DFT results

When Rh₂Zn₁₃ (P1̄) is calculated with r2SCAN, the mean atomic volume is 14.1 Å3/atom.
We ran r²SCAN+rVV10 on BiBr₆Cs₂Ga (I4/m) and found that its mean atomic volume is 37.1 Å3/atom.
We ran r2SCAN on PuSe₅Y₄ (Immm) and found that its mean atomic volume is 24.2 Å3/atom.
We ran r2SCAN on LaO₆Se₂Tl (C2/c) and found that its mean atomic volume is 17.7 Å3/atom.
We ran r²SCAN+rVV10 on ClInRa₃S₄ (I4/mcm) and found that its mean atomic volume is 29.8 Å3/atom.
When AlGa₈Zn₅ (I4̄) is calculated with r2SCAN, the mean atomic volume is 17.3 Å3/atom.
When AuS₂ScSeSn (Cmcm) is calculated with r2SCAN, the mean atomic volume is 23.3 Å3/atom.
We ran r2SCAN on C₃Ca₃S (Cm) and found that its mean atomic volume is 18.6 Å3/atom.
We ran r2SCAN on IrCuGaAl (Cmme) and found that its mean atomic volume is 13.4 Å3/atom.
Experimentally, FeNi3 (Pm-3m) has a volume of 11.14 Å³/atom (diffraction). When FeNi₃ (P6₃/mmc) is calculated with r2SCAN, the mean atomic volume is 10.8 Å3/atom.
When Br₃Cl₆Cs₂ (C2/c) is calculated with r²SCAN+rVV10, the mean atomic volume is 33.1 Å3/atom.
When Cu₅Zn₄ (I4/mmm) is calculated with r2SCAN, the mean atomic volume is 12.4 Å3/atom.
When Fr2RbGaF6 (Fm-3m) is calculated with r2SCAN, the mean atomic volume is 19.7 Å3/atom.
We ran r²SCAN+U on Cr₂NiO₂₄P₆V₃ (P1) and found that its mean atomic volume is 11.7 Å3/atom.
When HfIrMoNb (F4̄3m) is calculated with r2SCAN, the mean atomic volume is 16.9 Å3/atom.
Experiment gives Sc3Ni2Si3 (Cmcm) a volume of 15.80 Å³/atom (diffraction). When Sc3Ni2Si3 (Cmcm) is calculated with r2SCAN, the mean atomic volume is 15.6 Å3/atom.
When Sc₃Zr₂ (C2/m) is calculated with r2SCAN, the mean atomic volume is 24.2 Å3/atom.
When GaNb₃O₉ (Pmc2₁) is calculated with r2SCAN, the mean atomic volume is 12.1 Å3/atom.
When I₅MnTl₂ (P1) is calculated with r²SCAN+U+rVV10, the mean atomic volume is 38.8 Å3/atom.
We ran r2SCAN on Ge₄Ir (Ccce) and found that its mean atomic volume is 17.3 Å3/atom.
When Nb3C2 (Fddd) is calculated with r2SCAN, the mean atomic volume is 13.1 Å3/atom.
When C13H11BrN2O3S (P21) is calculated with r²SCAN+rVV10, the mean atomic volume is 10.2 Å3/atom.
When As₃MnPd₄Sr₂ (P4̄m2) is calculated with r2SCAN, the mean atomic volume is 19.8 Å3/atom.
We ran r2SCAN on In₂MoTi₅ (I4/mmm) and found that its mean atomic volume is 17.8 Å3/atom.
We ran r²SCAN+rVV10 on Br₅Nd₂ (P2₁/m) and found that its mean atomic volume is 30.6 Å3/atom.
When InSr₃Zn₃ (Cmcm) is calculated with r2SCAN, the mean atomic volume is 28.5 Å3/atom.
When Al₇Ga₃ (C2/m) is calculated with r2SCAN, the mean atomic volume is 16.2 Å3/atom.
We ran r2SCAN on PRh₅Ti₂ (Pbam) and found that its mean atomic volume is 13.6 Å3/atom.
We ran r²SCAN+rVV10 on LaTeCl (Pnma) and found that its mean atomic volume is 28.2 Å3/atom.
When F₇GeTl₂ (P1) is calculated with r2SCAN, the mean atomic volume is 17.4 Å3/atom.
When In₅Mg₄Ti (P4/mmm) is calculated with r2SCAN, the mean atomic volume is 21.9 Å3/atom.
When FrYSiS4 (P212121) is calculated with r²SCAN+rVV10, the mean atomic volume is 27.0 Å3/atom.